We ran DFT-r2SCAN on PdGa$_2$O$_3$ in No. 160 and found that its cell volume per atom is 12.0 Å^3/atom.
When Pt2Se in P21/m is calculated with r2SCAN+rVV10, the cell volume per atom is 18.2 Å^3/atom.
When NbO$_2$F (niobium dioxide fluoride) in No. 99 is calculated with DFT-r2SCAN, the cell volume per atom is 18.4 Å^3/atom.
When Ga$_2$RuOS$_2$ in No. 4 is calculated with r2SCAN+rVV10, the cell volume per atom is 17.0 Å^3/atom.
We ran r2SCAN+rVV10 on ScTi$_3$Sb$_4$ in No. 166 and found that its cell volume per atom is 22.6 Å^3/atom.
When CaAg$_2$HfO$_4$ in No. 3 is calculated with DFT-r2SCAN, the cell volume per atom is 15.3 Å^3/atom.
When Bi$_2$Ni$_2$S$_5$ in No. 147 is calculated with r2SCAN+rVV10, the cell volume per atom is 21.6 Å^3/atom.
We ran r2SCAN+rVV10 on Mn$_2$HfSe$_4$ in No. 11 and found that its cell volume per atom is 21.9 Å^3/atom.
We ran DFT-HSE06 on MnTi$_2$O$_6$ in No. 141 and found that its cell volume per atom is 10.9 Å^3/atom.
When MnNb4C2 in No. 63 is calculated with DFT-r2SCAN, the cell volume per atom is 13.7 Å^3/atom.
When CuIn$_3$Te$_5$ in No. 5 is calculated with r2SCAN+rVV10, the cell volume per atom is 33.0 Å^3/atom.
We ran DFT-r2SCAN on ordered AuGa$_{1.5}$Al$_{0.5}$ in No. 123 and found that its cell volume per atom is 18.6 Å^3/atom.
We ran r2SCAN+rVV10 on Cu$_2$O$_2$(SeO$_4$) in No. 15 and found that its cell volume per atom is 11.9 Å^3/atom.
When Cs2AgAu in I41/amd is calculated with DFT-r2SCAN, the cell volume per atom is 51.1 Å^3/atom.
We ran DFT-r2SCAN on Ac$_2$Mn$_3$O$_9$ in No. 197 and found that its cell volume per atom is 13.0 Å^3/atom.
When GaSi5 in P-3m1 is calculated with DFT-r2SCAN, the cell volume per atom is 20.1 Å^3/atom.
We ran DFT-HSE06 on ordered Mg$_{0.5}$Cd$_{0.5}$GeP$_2$ in No. 7 and found that its cell volume per atom is 22.3 Å^3/atom.
We ran DFT-r2SCAN on Ir3B in R-3c and found that its cell volume per atom is 12.9 Å^3/atom.
We ran r2SCAN+rVV10 on NbPTe3Se in P4/nmm and found that its cell volume per atom is 25.4 Å^3/atom.
When PbTiO3 (P4mm) is measured, the volume is 12.63 Å³/atom (diffraction). When tetragonal PbTiO3 in P4mm is calculated with r2SCANh, the cell volume per atom is 13.2 Å^3/atom.
In experiments on NbO2 (I41/a), the volume is 11.72 Å³/atom (diffraction). We ran r2SCANh on NbO$_2$ (niobium(IV) oxide) in No. 2 and found that its cell volume per atom is 14.4 Å^3/atom.
When YScZrO$_5$ in No. 99 is calculated with DFT-r2SCAN, the cell volume per atom is 15.3 Å^3/atom.
When YCr2As3 in Cmcm is calculated with r2SCAN+rVV10, the cell volume per atom is 18.5 Å^3/atom.
When CaAgTe$_2$ in No. 12 is calculated with DFT-r2SCAN, the cell volume per atom is 31.7 Å^3/atom.